DFT results

Compound & Symmetry & Theory & Result & observed \\
\hline
PtY6Se3S2 & C2/m, #12 & r2SCAN & calculated bandgap energy 0.00 eV & - \\
TiSc3C2S2 & P3m1, #156 & r2SCAN & principal EFG component V_zz at the Ti site -0.28 ×10²¹ V/m²; asymmetry parameter of the electric field gradient at Ti 0.00; modulus of the titanium nuclear quadrupole coupling e²Qq/h 1.66 MHz; max. NQR freq. (Ti) 0.357 MHz & - \\
CdBi2S4 & C2/m, #12 & r²SCAN+rVV10 & electron effective mass 0.31 m₀ & - \\
Ga3KCs2F12 & R-3m, #166 & r2SCAN & electron effective mass 0.55 m₀ & - \\
Ir6WTi & P-6m2, #187 & r2SCAN & interband imaginary permittivity ε″ at 0.5 eV 33; interband imaginary permittivity ε″ at 0.75 eV 33; interband imaginary permittivity ε″ at 1 eV 28; interband imaginary permittivity ε″ at 1.25 eV 27; interband imaginary permittivity ε″ at 1.5 eV 32; interband imaginary permittivity ε″ at 2 eV 33 & - \\
Al3Ni2MgLa2 & Cm, #8 & r2SCAN & ρλ along the worst axis 25.1 ×10⁻¹⁶ Ω m² & - \\
PuTlRbF6 & P-31c, #163 & r2SCAN & net magnetic moment μ 0.44 μ_B/atom & - \\
Ni12Er2As7 & P-6, #174 & r2SCAN & volume 13.4 A^3/atom & volume = 13.69 Å³/atom (diffraction) \\
Rh2Ca3H12 & P-3m1, #164 & r²SCAN shifted to the HSE06 gap & refractive index at 589 nm (E ⊥ c) 2.20; refractive index along the c axis at 589 nm 2.24 & - \\
Y4CTe3 & Cmmm, #65 & r²SCAN+rVV10 & ⟨ε_2^inter⟩ (800–2500 nm) 10 & - \\
MnNiGd2Ca2O8 & Cm, #8 & r²SCAN+U & Ni magnetic moment 1.62 μB; Mn magnetic moment 2.66 μB & - \\
Y6Ge2TeSe3 & C2/m, #12 & r²SCAN+rVV10 & interband imaginary permittivity ε″ at 0.5 eV 5.9; interband imaginary permittivity ε″ at 0.75 eV 12; interband imaginary permittivity ε″ at 1 eV 4.6; interband imaginary permittivity ε″ at 1.25 eV 5.3; interband imaginary permittivity ε″ at 1.5 eV 7.2; interband imaginary permittivity ε″ at 2 eV 8.2 & - \\
IrSr3Ge3 & Cmcm, #63 & r2SCAN & mean Bader effective charge Q_B of Sr 1.31 e; mean Bader effective charge Q_B of Ir -1.24 e; mean Bader effective charge Q_B of Ge -0.90 e & - \\
NpAgRbTe3 & Cmcm, #63 & r²SCAN+rVV10 & calculated bandgap energy 0.77 eV & - \\
WTl6O12 & R-3, #148 & HSE06 & calculated direct band gap 1.37 eV; calculated E_gap with SO coupling 1.35 eV; calculated lowest direct energy gap with spin–orbit effects 1.35 eV & - \\
Ga3ZnY & C2, #5 & r2SCAN & 4d orbital population per Y atom (occupied states) 2.1; Y 4d-band center vs. E_F (occupied states) -2.91 eV; 3d orbital population per Zn atom (occupied states) 9.9; Zn 3d-band center vs. E_F (occupied states) -8.26 eV; 4s orbital population per Ga atom (occupied states) 1.0; Ga 4s-band center vs. E_F (occupied states) -7.76 eV & - \\